With strained cells' levels (r2SCAN, without spin-orbit coupling), we obtain for Sr4SbI5 (C2/m, #12) a deformation potential constant for holes of 2.5 eV. Calculations on Co7NiSi16 (Fm-3m, #225) with r²SCAN yield a volume per atom of 13 Å³/atom. Calculations on CaPdBi2 (P4/nmm, #129) (pH: 7) with a Pourbaix diagram (r2SCAN, with tabulated energies of ions and oxides) yield a Gibbs free energy relative to the stable Pourbaix phases at 1.23 V and pH 7 of 2.91 eV/atom, an atomic fraction lost to dissolution or gas evolution at pH 7 and 1.23 V (excluding O and H) of 25 % and a volume of oxygen-bearing solid decomposition products relative to the original volume at 1.23 V and pH 7 of 1.0. Calculations on Ag2BeSiS4 (Pc, #7) with HSE06 yield a calculated band-gap energy of 3.6 eV. With HSEsol, we obtain for CuPt-ordered InGaP2 (R3m) a calculated lowest direct bandgap of 1.53 eV, a volumetric mass density of 4.56 g cm⁻³ and a decomposition energy ΔEd (compound minus competing phases) of 39 meV atom⁻¹. When it is measured, the band gap is 1.85 eV (CuPt-ordered, 298 K, ordered alloy, smallest gap observed). Calculations on CdBe4Te5 (I-4) (temperature: 900, bands: hse06, doping: 19) with Boltzmann transport at a constant relaxation time (r2SCAN's bands fitted to HSE06's, with spin-orbit coupling) yield a thermopower at n = 10¹⁹ cm⁻³ and T = 900 K within the constant scattering time approximation of -466 μV/K, a transport effective mass at an electron density of 10¹⁹ cm⁻³ and 900 K of 0.52 m_0, a complexity factor at 900 K under 10¹⁹ cm⁻³ electron doping of 3.7, a maximum n-type power factor at 900 K (τ = 10 fs) of 55.1 μW/(cm K²), a doping-optimised n-type power factor along the most favourable axis at 900 K for a 10 fs scattering time of 71.0 μW/(cm K²) and a best-to-worst-axis S²σ ratio at 900 K, at the electron concentration that maximises the best-axis S²σ of 1.6. Calculations on Ni34Mn3O40 (I4/mmm) with r2SCAN+U yield a maximum atomic magnetic moment μ_max of 2.66 μ_B, a spontaneous magnetization of 0.05 T and an energy gain of the FM state over the most stable alternative spin configuration of -96 meV per magnetic atom. Calculations on the (001) facet of Ti4CO (I-4m2, #119) with r²SCAN yield a surface energy γ of 2.0 J m-2.